Formula	Symmetry	Case	Method	Remark	Result	measured
Y4Co3Ga16	P4/mmm	-	r2SCAN	-	lattice constant a 5.978 Å; lattice constant c 11.014 Å	-
Lu1 Te3	Cmcm	lattice constants a < c < b	r2SCAN	without dispersion, so weakly bound layers or chains may lie too far apart	lattice constant a 4.301 Å; lattice constant b 25.974 Å; lattice constant c 4.302 Å	-
AlN (wurtzite), Y content 8.33% of cation sites	-	(0001)-oriented film at 0% biaxial strain, single Al44Y4N48 special quasirandom structure	PBEsol	not checked against measurements	lattice constant a 3.174 Å; lattice constant c 5.024 Å	-
(Ca, Hf) co-doped layered hexagonal GaN with 4.17% Ca and 4.17% Hf on the cation sites, layers held flat	-	zero pressure, one Ga44Ca2Hf2N48 SQS	PBEsol	not checked against measurements	lattice constant a 3.356 Å; lattice constant c 4.692 Å	-
Zr-doped rutile TiO2 (1 Zr replacing Ti in 8 formula units)	-	coherent (110) epilayer on MoO2 substrate, SG Cm, ideal rutile crystal axes (a ≤ b)	PBEsol	not checked against measurements; for one orientation of the dopants	lattice constant a 4.785 Å; lattice constant b 4.785 Å; lattice constant c 2.773 Å; volume per formula unit 31.72 Å³; largest deviation of a cell angle from 90° 2.3 degrees	-
Al0.67Sc0.33N (wurtzite), B content 16.7% of cation sites	-	(0001)-oriented film at +3% biaxial strain, single Al24Sc16B8N48 special quasirandom structure	r2SCAN	not checked against measurements	lattice constant a 3.317 Å; lattice constant c 4.708 Å	-
Mo1 N1	Pnma	lattice constants b < c < a	r2SCAN	-	lattice constant a 5.619 Å; lattice constant b 2.854 Å; lattice constant c 5.016 Å	-
(Zn, Ta) co-doped layered hexagonal AlN with 16.7% Zn and 8.33% Ta on the cation sites, layers held flat	-	zero pressure, one Al36Zn8Ta4N48 SQS	r2SCAN	not checked against measurements	lattice constant a 3.348 Å; lattice constant c 4.255 Å	-
GaN (wurtzite), Mg content 25% and Ge content 25% of cation sites	-	zero pressure, one Ga24Mg12Ge12N48 SQS	LDA	not checked against measurements	lattice constant a 3.186 Å; lattice constant c 5.149 Å	-
zinc blende Al0.75Sc0.25N with Gd on 16.7% of the cation sites	-	stress-free, one quasi-random Al28Sc12Gd8N48 cell	PBEsol	not checked against measurements	lattice constant a 4.640 Å	-
(Zn, Ti)-codoped AlN in the rocksalt structure (25% and 25% of cation sites, respectively)	-	zero pressure, one Al24Zn12Ti12N48 SQS	r2SCAN+rVV10	not checked against measurements	lattice constant a 4.165 Å	-
Co1 Si2	Fm-3m	cubic fluorite phase	RPBE	-	lattice constant a 5.386 Å	a = 5.37 Å (CaF2 type)
perovskite-phase CaZrO3	-	pseudomorphic (001) layer, equibiaxial strain +1%, crystal symmetry P21/m, pseudocubic axis convention a ≤ b	PBEsol	not checked against measurements	lattice constant a 4.031 Å; lattice constant b 4.031 Å; lattice constant c 3.969 Å; volume per formula unit 64.44 Å³; mean bond angle at the anions that join octahedra 145.3 degrees; largest deviation of a cell angle from 90° 2.0 degrees	-
Ge-doped rutile TiO2 (1 Ge replacing Ti in 8 formula units)	-	(101) film commensurately strained to RuO2, P-1 symmetry, axes in the ideal rutile setting	r2SCAN+rVV10	not checked against measurements	lattice constant a 4.597 Å; lattice constant b 4.466 Å; lattice constant c 2.953 Å; volume per formula unit 30.31 Å³; largest deviation of a cell angle from 90° 0.5 degrees	-
polar orthorhombic (Pca21) Hf0.25Zr0.75O2 with Ce on 3.12% of the cation sites	-	zero pressure, one Zr24Hf7CeO64 SQS	r2SCAN+rVV10	-	lattice constant a 5.271 Å; lattice constant b 5.065 Å; lattice constant c 5.087 Å	-
B3-type GaN with cation-site occupancies of 4.17% Mg and 4.17% Zr	-	zero pressure, one Ga44Mg2Zr2N48 SQS	LDA	not checked against measurements	lattice constant a 4.485 Å	-
TiO2:Ta (anatase, 4 Ta in place of Ti plus 1 vacant Ti site per 12 f.u.)	-	lowest-energy configuration found, zero stress, space group P1, axes of the ideal anatase cell with a ≤ b	PBEsol	not checked against measurements	lattice constant a 3.834 Å; lattice constant b 3.853 Å; lattice constant c 9.548 Å; volume per formula unit 35.27 Å³; largest deviation of a cell angle from 90° 0.1 degrees	-
HfOs	Pm-3m	-	RPBE	-	lattice constant a 3.279 Å	a = 3.239 Å (diffraction)
yttrium- and cerium-doped Pca2_1 Hf0.5Zr0.5O2 with the two dopants on 6.25% and 3.12% of the cation sites respectively and 1.56% of the O sites vacant for charge compensation	-	zero pressure, one Zr15Hf14Y2CeO63 SQS	PBEsol	-	lattice constant a 5.257 Å; lattice constant b 5.063 Å; lattice constant c 5.096 Å	-
perovskite NdGaO3	-	stress-free, space group Pnma, pseudocubic axes a ≤ b ≤ c	PBEsol	-	lattice constant a 3.852 Å; lattice constant b 3.870 Å; lattice constant c 3.870 Å; volume per formula unit 57.68 Å³	-
polar orthorhombic (Pca21) ZrO2 with Sc on 6.25% of the cation sites and compensating vacancies on 1.56% of the O sites	-	(001) film at +2% biaxial strain, one quasi-random Zr30Sc2O63 cell	r2SCAN+rVV10	not checked against measurements	lattice constant a 5.365 Å; lattice constant b 5.161 Å; lattice constant c 5.035 Å	-
polar orthorhombic (Pca21) ZrO2 with Ga on 6.25% of the cation sites and Ta on 6.25% of the cation sites	-	zero pressure, one Zr28Ga2Ta2O64 SQS	r2SCAN+rVV10	not checked against measurements	lattice constant a 5.273 Å; lattice constant b 5.030 Å; lattice constant c 5.063 Å	-
Sc5Si3	P63/mcm	-	r2SCAN	-	lattice constant a 7.888 Å; lattice constant c 5.834 Å	a = 7.861, c = 5.812 Å (cell quoted from ICSD entry 23932)
polar orthorhombic (Pca21) ZrO2 with Ge on 6.25% of the cation sites	-	(111)-oriented film at +2% biaxial strain, single Zr30Ge2O64 special quasirandom structure	r2SCAN	not checked against measurements; the polar phase is strongly distorted	lattice constant a 5.366 Å; lattice constant b 5.087 Å; lattice constant c 5.100 Å	-